Computed values

With PBE+D3(BJ), we obtain for trigonal ordered TiS0.5Se1.5 (P3m1) a density of 5.070 g cm⁻³, an average nearest-neighbor distance ⟨dNN⟩ of 2.495 Å, a unit-cell parameter a of 3.447 Å, a length of lattice vector c of 11.61 Å and an average Ti-site bond length (6 nearest neighbors) of 2.508 Å.

With HSE06, we obtain for 1T-SnSSe a computed energy band gap of 1.5 eV. Experiment gives SnSSe (alloy, P-3m1) a band gap of 1.59 eV (nanostructure, diffuse reflectance).

Calculations on a two-dimensional structure of ordered PtS0.5Te0.5 (-0.5% uniaxial strain along the shortest lattice vector) with r2SCAN yield a density of electronic states g(E) within roughly 0.2 eV on either side of the Fermi level of 0.522 states/eV per atom.

Calculations on rhombohedral ordered Hg0.2Zn0.8S (R3m) with PBE yield an average volume per atom of 22 A^3/atom.

With SevenNet-l3i5 (machine-learned potential), we obtain for Ga5PAs3Sb (R3m) a single-crystal elastic constant C44 of 26.43 GPa, a Poisson's ratio from the Hill-averaged bulk and shear moduli of 0.293, a theoretical Vickers hardness (Hv, empirical model) of 4.369 GPa, a longitudinal sound velocity vl (polycrystalline) of 4.452 km/s, a transverse elastic wave velocity in the polycrystal of 2.409 km/s and a θD from the mean sound velocity of 276.8 K.

With LDA, we obtain for delta′-Ti2N (I41/amd) a formation energy from the elements of -1.6 eV/atom. As measured, Ti2N (P42/mnm) has a formation enthalpy of -397.4 kJ/mol (handbook value quoted as experimental).

Calculations on monoclinic ordered In0.5Al0.5N (Cm) (Cm ordering, 54% unlike pairs) with PBE+D3 (remark: doubtful: it includes the strain energy of another functional's geometry) yield a formation energy from the elements of -0.7 eV/atom.

With B3LYP, we obtain for cubic Cs2AuInBr6 (Fm-3m) (under 2 GPa pressure) (remark: doubtful: the k-mesh, or the interpolation on it, may be too coarse) a computed min. direct gap of 0.644 eV.

With MACE-MPA-0 (machine-learned potential), we obtain for fluorite TiO2 (Fm-3m) a Voigt–Reuss–Hill shear modulus of 84.44 GPa, a Young's modulus (Voigt–Reuss–Hill average) of 226.2 GPa, a relative total energy (C2/m phase taken as zero) of 280.6 meV atom⁻¹ and a Poisson's ratio from the Hill-averaged bulk and shear moduli of 0.339. When TiO2 (phase not stated) is measured, the shear modulus is 115 GPa. When TiO2 (rutile, P42/mnm) is measured, the Poisson's ratio is 0.28. When TiO2 (tetragonal) is measured, the Young's modulus is 287 GPa (293 K, polycrystal average from single-crystal data).

With PBE+D3(BJ), we obtain for BiSbTe3 (Cm) a formation energy from the elements of -0.1 eV/atom.

With PBE+D3(BJ), we obtain for Li3AlH6 (R-3) (+3% uniaxial strain along [0001]) an average volume per atom of 8 A^3/atom. In the lab, unstrained Li3AlH6 (R-3) shows a volume of 8.94 Å³/atom (diffraction).

Calculations on orthorhombic ordered WS1.5Te0.5 (Pmn21) with optB86b-vdW (remark: doubtful) yield an electron band mass of 0.54 m_0.

Calculations on W3Hf5Si6Ge2 (Pmm2) (+2.4% uniaxial strain along [010]) with PBEsol yield an average volume per atom of 17 A^3/atom.

With PBE0, we obtain for CdMn3Se4 (P3m1) (+1.6% biaxial strain in the (0001) plane) a maximum atom-resolved spin moment of 4.547 μB.

Calculations on Sc2Ge2Te5 (P-3m1) with HSE06 yield a computed energy band gap of 1.0 eV.

With PBEsol, we obtain for hexagonal Ti2AlN3 (P63mc) (lattice fixed to that of In2AlN3) a density of electronic states g(E) within roughly 0.4 eV on either side of the Fermi level of 0.572 states/eV per atom.